Computed values

a learned potential, quasi-harmonic to first order, on a structure that the potential relaxed and DFT didn't gives zinc gallate spinel a linear thermal expansion coefficient α_c at 300 K calculated with a machine learning interatomic potential of 6.2 ppm/K. a learned potential, quasi-harmonic to first order, on a structure that the potential relaxed and DFT didn't predicts that spinel magnesium orthogermanate has a linear thermal expansion coefficient α_c at 300 K calculated with a machine learning interatomic potential of 6.4 ppm/K. a learned potential, quasi-harmonic to first order, on a structure that the potential relaxed and DFT didn't predicts that hexagonal cadmium telluride in P6₃mc, hexagonal has a linear thermal expansion coefficient α_c at 300 K calculated with a machine learning interatomic potential of 4.8 ppm/K. When CdTe (F-43m) is measured, the linear thermal expansion coefficient is 4.7 10⁻⁶/K (300 K, handbook value). a learned potential, quasi-harmonic to first order, on a structure that the potential relaxed and DFT didn't predicts that rhombohedral magnesium cyanamide in R3̄m, rhombohedral has a linear thermal expansion coefficient α_c at 300 K calculated with a machine learning interatomic potential of 2.2 ppm/K. a learned potential, quasi-harmonic to first order, on a structure that the potential relaxed and DFT didn't predicts that AlSb in F-43m has a linear thermal expansion coefficient α_c at 300 K calculated with a machine learning interatomic potential of 4.3 ppm/K. Experiment gives it a linear thermal expansion coefficient of 4.2 10⁻⁶/K (300 K). a learned potential, quasi-harmonic to first order, on a structure that the potential relaxed and DFT didn't predicts that hexagonal Ni₂HfSb in P6₃/mmc, hexagonal has a linear thermal expansion coefficient α_c at 300 K calculated with a machine learning interatomic potential of 14.3 ppm/K. a learned potential, quasi-harmonic to first order, on a structure that the potential relaxed and DFT didn't predicts that LiNbO3-type magnesium metastannate has a linear thermal expansion coefficient α_c at 300 K calculated with a machine learning interatomic potential of 6.1 ppm/K. a learned potential, quasi-harmonic to first order, on a structure that the potential relaxed and DFT didn't predicts that tetragonal TiSn₂O₆ in P4₂/mnm, tetragonal has a linear thermal expansion coefficient α_c at 300 K calculated with a machine learning interatomic potential of 4.6 ppm/K.